With r²SCAN, we obtain for RbKPdBr4 (Pmmm) (+2.25% shear strain between [001] and [100]) (remark: without LO-TO splitting) a highest-frequency Γ mode without LO–TO splitting of 245 cm-1.
With PBEsol, we obtain for Cs2HgSnSe4 (I-4) (remark: without LO-TO splitting) a highest-frequency Γ mode without LO–TO splitting of 225 cm-1.
With PET-OMAD-S (machine-learned potential), we obtain for orthorhombic Sc3InAlN5 (Imm2) (remark: without LO-TO splitting) a highest-frequency Γ mode without LO–TO splitting of 675 cm-1.
Calculations on cubic Cs2NaZnF6 (Fm-3m) (at a pressure of 4 GPa) with PBEsol (remark: without LO-TO splitting) yield a highest-frequency Γ mode without LO–TO splitting of 427 cm-1.
Calculations on rhombohedral Li3SbS3Te (R3m) with PBEsol (remark: without LO-TO splitting) yield a highest-frequency Γ mode without LO–TO splitting of 416 cm-1.
Calculations on Rb4Br2IClF4 (Amm2) with PBEsol (remark: without LO-TO splitting) yield a highest-frequency Γ mode without LO–TO splitting of 341 cm-1.
Calculations on tetragonal Ga2BP3 (I-4m2) with PET-OMat-S (machine-learned potential) (remark: without LO-TO splitting) yield a highest-frequency Γ mode without LO–TO splitting of 638 cm-1.
With PET-OMat-S (machine-learned potential), we obtain for Ti2Pt2GeSi (R3m) (remark: without LO-TO splitting) a highest-frequency Γ mode without LO–TO splitting of 331 cm-1.
With HSE06, we obtain for ZrPtPdZn (F-43m) (remark: without LO-TO splitting) a highest-frequency Γ mode without LO–TO splitting of 188 cm-1.
Calculations on YAgSn2S4 (P2/m) (+2% uniaxial strain along [001]) with r²SCAN (remark: without LO-TO splitting) yield a highest-frequency Γ mode without LO–TO splitting of 279 cm-1.
Calculations on tetragonal TaCo2B2 (I4/mmm) (-1.5% isotropic strain within the (110) plane) with SevenNet-l3i5 (machine-learned potential) (remark: without LO-TO splitting) yield a highest-frequency Γ mode without LO–TO splitting of 832 cm-1.
Calculations on rhombohedral Cr3N2 (R-3m) ([1-100] axis strained by -2.4%, remaining dimensions unchanged) with MACE-MPA-0 (machine-learned potential) (remark: without LO-TO splitting) yield a highest-frequency Γ mode without LO–TO splitting of 483 cm-1.
With PBEsol, we obtain for VPbO2 (R-3m) (remark: without LO-TO splitting) a highest-frequency Γ mode without LO–TO splitting of 473 cm-1.
Calculations on monoclinic Sc2NbVO7 (Cm) with r²SCAN (remark: without LO-TO splitting) yield a highest-frequency Γ mode without LO–TO splitting of 878 cm-1.
With HSE06, we obtain for trigonal MgScHf (P3m1) (remark: without LO-TO splitting) a highest-frequency Γ mode without LO–TO splitting of 233 cm-1.
Calculations on 1T-palladium diselenide (at a pressure of 2 GPa) with HSE06+D3(BJ) (remark: without LO-TO splitting) yield a highest-frequency Γ mode without LO–TO splitting of 253 cm-1. Experimentally, PdSe2 (orthorhombic puckered pentagonal layered, Pbca) at ambient pressure has a highest zone-centre phonon of 271.5 cm⁻¹ (300 K, Raman).